DFT results

crystal	symmetry	theory	volume per atom [Å³/atom]	experimental value
MnIrP	Pnma	PBE	13	-
LuScAl2	Fm-3m, cubic	r²SCAN	20	-
Ag4GeO4	P42/nmc, tetragonal	r²SCAN	20	Ag4GeO4 (P-1): volume 14.52 Å³/atom (diffraction)
Li2CuF5	C2/c, monoclinic	r²SCAN	11	-